First-principles data

| compound | symmetry | system | functional | remark | result | lab value |
|---|---|---|---|---|---|---|
| Zn3SSeTe | P3m1 | ε_biax = -1.5% in the (0001) plane | GW (G0W0@PBE) | - | calculated smallest direct gap 0.890 eV | - |
| TaWSi<sub>2</sub> | Pmmm, orthorhombic | at 3 gigapascals | r2SCAN | - | lattice constant a 3.345 Å; lattice constant b 3.871 Å; lattice constant c 4.541 Å; density 11.89 g/cm³; mean distance to the nearest neighbour 2.558 Å; mean distance from the Ta site to its 12 nearest neighbours 2.787 Å | - |
| Ti4GaAl3 | Pmmm | - | LDA | doubtful: it includes the strain energy of another functional's geometry | formation energy -0.45 eV/atom | - |
| CdI<sub>2</sub> (cadmium diiodide) | - | two-dimensional structure | PBEsol | - | hole mass (harmonic mean over directions) 0.719 m_e | - |
| ordered ScGa<sub>0.5</sub>Al<sub>0.5</sub>O<sub>3</sub> | Cm, monoclinic | uniaxially strained by +1.5% along [100] | PW91 | - | calculated band gap 2.91 eV | - |
| TiV | Cmmm, orthorhombic | at the lattice parameters of TiNb | PBEsol | - | density of states at the Fermi level 2.406 states/eV per atom; mean Fermi velocity 2.573 10⁵ m/s; spin polarisation near the Fermi level -1.90 %; largest spin moment on one atom 0.103 μB | - |
| SnCl4 | P2/c | - | GLLB-SC | - | mean electron effective mass 0.93 m_e | - |
| Al<sub>6</sub>PAs<sub>5</sub> | Pm, monoclinic | -1.5% (001) biaxial strain | r2SCAN | - | hole mass (harmonic mean over directions) 0.289 m_e; energy relative to the unstrained cell 5.814 meV/atom; mean in-plane stress, positive in tension -2.814 GPa | - |
| AlAs (aluminium arsenide) | - | +1% (111) biaxial strain | PBEsol | - | energy relative to the unstrained cell 2.211 meV/atom; mean in-plane stress, positive in tension 1.538 GPa | - |
| ordered InGa<sub>0.5</sub>Al<sub>0.5</sub>O<sub>3</sub> | R3, rhombohedral | - | MACE-MPA-0 (machine-learned potential) | - | shear modulus (Hill average) 79.49 GPa; Young's modulus (Hill average) 207.8 GPa; elastic constant C11 314.4 GPa; elastic constant C12 152.3 GPa; elastic constant C13 109.7 GPa; elastic constant C33 262.8 GPa | - |
| HfSi<sub>2</sub> (hafnium disilicide) | I4/mmm, tetragonal | - | PET-OMAD-S (machine-learned potential) | - | volume 15.8 Å³/atom | HfSi2 (Cmcm): volume = 16.23 Å³/atom (diffraction) |
| CuGaSSe | Pmm2, orthorhombic | - | HSE03 | - | calculated band gap 1.09 eV | CuGaSSe (I-42d): band gap = 2.08 eV (experimental value quoted from Samanta) |
| TiHf<sub>3</sub>C<sub>3</sub>N | R3m, rhombohedral | -0.5% (0001) biaxial strain | PBEsol | - | volume 11.4 Å³/atom | - |
| ordered Sn<sub>0.125</sub>Si<sub>0.875</sub>C | Cm, monoclinic | - | PBEsol | doubtful | mean electron effective mass 0.35 m_e | - |
| In<sub>2</sub>MnF<sub>4</sub> | I4/mmm, tetragonal | - | r2SCAN+rVV10 | - | net magnetic moment 0.71 μB/atom | - |
| HfBr<sub>2</sub> (hafnium(II) bromide) | - | two-dimensional structure | LDA | - | electron affinity 3.60 eV | - |